Calculated properties

MACE-MPA-0 (machine-learned potential) gives Pb2HfTiO6 (P4mm) a V/N of 14 Å³ per atom.
PBE gives AgCu4NiSn2 (R3m) a V/N of 15 Å³ per atom.
PET-MAD-S 1.6 (machine-learned potential) gives Si2GeSn (Pmm2) (+3% (001) biaxial strain) a V/N of 25 Å³ per atom.
Experimentally, SiO2 (P6222) has a volume of 13.23 Å³/atom (diffraction). WC predicts that SiO2 (P6222) has a V/N of 14 Å³ per atom.
Experimentally, LaScO3 (Pnma) has a volume of 13.31 Å³/atom (diffraction). SevenNet-l3i5 (machine-learned potential) predicts that LaScO3 (P3m1) has a V/N of 14 Å³ per atom.
PBEsol predicts that Ba3AsSb (Pm-3m) has a V/N of 46 Å³ per atom.
Experimentally, GaN (P63mc) at ambient pressure has a volume of 11.52 Å³/atom (diffraction). PW91 gives hexagonal GaN (under an applied pressure of 4 GPa) a V/N of 12 Å³ per atom.
Measurements on Mo (Im-3m) find a volume of 15.57 Å³/atom (diffraction). PET-OMat-S (machine-learned potential) gives bcc Mo (relaxed from bcc) a V/N of 16 Å³ per atom.
LDA predicts that CdPbAs2 (Aem2) has a V/N of 28 Å³ per atom.
SevenNet-l3i5 (machine-learned potential) gives HgSnSeTe (R3m) a V/N of 28 Å³ per atom.
PBEsol+U gives SnSiO4 (Cmmm) a V/N of 10 Å³ per atom.
r²SCAN predicts that HfZrMo2N4 (Pmm2) (+1% (001) biaxial strain) has a V/N of 11 Å³ per atom.